DFT results

Crystal; Symmetry; Case; Method; Remark; Calculated lowest direct bandgap [eV]; observed
KNbS3; R3m; [0001] axis strained uniaxially by -1.5%; HSE06@PBE; -; 2.569; -
In2GaP3; Imm2; [010] axis strained uniaxially by +0.8%; HSE06@PBE; -; 1.584; -
BaSrTi2O6 (BST50); P4/mmm; [001] axis strained uniaxially by +1.6%; PBE; -; 2.010; BaSrTi2O6 (alloy, Pm-3m): smallest direct gap = 3.96 eV (film, optical transmittance)
LiBiGe2O6; P4/mmm; at 3 GPa; PBE; -; 1.899; -
ZnS; P63mc; -; HSE06@PBE; -; 3.403; ZnS (β, F-43m): band gap = 3.66 eV
InGa5Te6; -; isolated sheet, biaxially strained in plane by -2.4%; LDA; -; 1.430; -
SnO2 (stannic oxide); C2/c; -; PBE; -; 0.999; SnO2 (rutile, P42/mnm): band gap = 3.59 eV
B3N2P; Imm2; -; PBEsol0; -; 2.291; -
2H-WTe2; P63/mmc; +1.5% uniaxial strain along [1-100], other dimensions held; HSE06@PBE; -; 1.339; -
Ba2ScTaO6; Amm2; -; SCAN; -; 2.074; Ba2ScTaO6 (Fm-3m): band gap = 4.66 eV (powder, diffuse reflectance)
AlBNAs; P-6m2; on the lattice of AlBNP; LDA; -; 0.744; -
HfGeO4; I41/a; -; GW (G0W0@PBE); -; 6.335; -
MoSeTe; P-3m1; -2.4% biaxial strain in the (0001) plane; rev-vdW-DF2; -; 1.242; -
Ba4As2O; I4/mmm; lattice parameters set to Sr4As2O values; PBEsol; doubtful: the gap is so narrow that the bands may be crossed or inverted; 0.083; -
Mn4SeTe3; P4mm; under biaxial strain of +1% in the (001) plane, other dimensions fixed; LDA; -; 0.488; -
GaAl2BN4; P3m1; -; GW (G0W0@PBE); -; 4.711; -
In5GaAs6; Cm; +3.6% biaxial strain in the (001) plane; HSE06; doubtful: the step to a band edge, which was taken from another method's bands, may not hold here; 0.261; -
Zn2GeSiN4; P21; under biaxial strain of +1% in the (001) plane, other dimensions fixed; HSE06@PBE; -; 4.174; -
In2GaAlSbAs3; Cm; [100] axis strained uniaxially by -4.5%; B3LYP; doubtful: the step to a band edge, which was taken from another method's bands, may not hold here; 0.850; -
cubic perovskite caesium calcium bromide; -; -; HSE06; -; 5.754; -
Ga3AlSb4; Cm; -; HSE06@PBE; -; 0.703; -
Ga3Al4As7; R3m; R3m-type order, 14% pairs of dissimilar atoms; HSE06; -; 1.631; -
BaCaSb4O12; P-31m; -; HSE06@PBE; -; 4.830; -
Sn5GeSi10; P2; under biaxial strain of +2% in the (100) plane, other dimensions fixed; HSE06; -; 0.441; -
PbTiO3 (lead titanium oxide); Amm2; -; PBEsol; -; 2.265; -
HfPtS4; P2/m; (100) plane strained biaxially by +2%; vdW-DF-C09; -; 0.811; -
Li2TaAsO6; R3; +2.4% biaxial strain in the (0001) plane, other dimensions held; HSE06@PBE; -; 4.476; -
SnSiSe4; C2; (010) plane strained biaxially by -4.5%; HSE06@PBE; -; 1.574; -
In2PI; R3m; -; PBE0@PBE; -; 2.111; -
Zr4HfO10; R-3m; -; rev-vdW-DF2; -; 3.860; -
ScYN2; P2/m; -; HSE06; -; 0.929; -
Cs3La3Si2I4; Cc; -; HSE06@PBE; -; 1.100; -